First-principles data

formula, symmetry, system, functional, remark, highest zone-center phonon [cm-1], experimental value
tungsten diarsenide (WAs₂), #12, "uniaxially strained by +3% along [010], zero transverse strain", HSE06, without LO-TO splitting, 305, -
AgBiOSe, #129, ε_biax = +3% in the (110) plane, SevenNet-l3i5+D3(BJ) (machine-learned potential), without LO-TO splitting, 441, -
Ga₂AlAsSb₂, #119, -, r²SCAN, without LO-TO splitting, 264, -
Sc₃Pd₂Au, #123, -, MACE-MPA-0 (machine-learned potential), without LO-TO splitting, 187, -
ordered AlSb₀.₆As₀.₄, #8, ε_biax = +0.75% in the (001) plane, r²SCAN, without LO-TO splitting, 344, -
ordered HgS₀.₂₅Te₀.₇₅, #8, -, PBEsol, without LO-TO splitting, 244, -
Cs₂AlH₅, #123, -, SevenNet-0 (machine-learned potential), without LO-TO splitting, 1438, -
Sn2CGe, P63mc, -2.4% biaxial strain in the (10-10) plane, PET-OMat-S (machine-learned potential), without LO-TO splitting, 513, -
Cs₂PdBr₃Cl, #38, -, PBEsol, without LO-TO splitting, 304, -
PbSnTe₂, #160, uniaxial strain ∥ [1-100]: +1.2%, PBEsol, without LO-TO splitting, 127, "unstrained Pb0.5Sn0.5Te (alloy, cubic rocksalt, Fm-3m): highest zone-centre phonon = 41.13 cm⁻¹ (300 K, inelastic neutron scattering)"
SnFe₃Ge₂, #191, -, HISS, without LO-TO splitting, 305, -
MgHg4Se4Te, I-4m2, -, PET-OMat-S (machine-learned potential), without LO-TO splitting, 262, -
CsSnH2Br, Cm, -, PBEsol, without LO-TO splitting, 1503, -
SnNi₃Ge₂, #191, -, PET-OMat-S (machine-learned potential), without LO-TO splitting, 290, -
AgCu₅, #123, "uniaxially strained by +1.5% along [110], zero transverse strain", r²SCAN, without LO-TO splitting, 239, -
GaSF, #160, -, r2SCAN+D3(BJ), without LO-TO splitting, 650, -
ordered PtSe₀.₅S₀.₅, #69, uniaxial strain ∥ [100]: -1.5%, r²SCAN, without LO-TO splitting, 397, -
SrCdAsI, #166, "biaxially strained by +2% in the (0001) plane, cell otherwise fixed", PET-OMat-S+D3(BJ) (machine-learned potential), without LO-TO splitting, 171, -
PdPtB₂, #119, at 4.5 gigapascals, r²SCAN, without LO-TO splitting, 994, -
ordered PbS₀.₄Te₀.₆, #12, -, PBEsol, doubtful: it relaxed to a cell whose proportions differ from the given one's by over 8%; without LO-TO splitting, 204, -
Sn6Si3Ge, R3m, at 4.5 GPa, PET-OMAD-S (machine-learned potential), without LO-TO splitting, 382, -
Ga3B4P7, I-4m2, at 3 GPa, PBEsol, without LO-TO splitting, 727, -
InAl4Sb5, I-4m2, -1.6% biaxial strain in the (001) plane, PBEsol, without LO-TO splitting, 337, -
SrInB₂O₆, #148, -, HSE06, without LO-TO splitting, 1266, -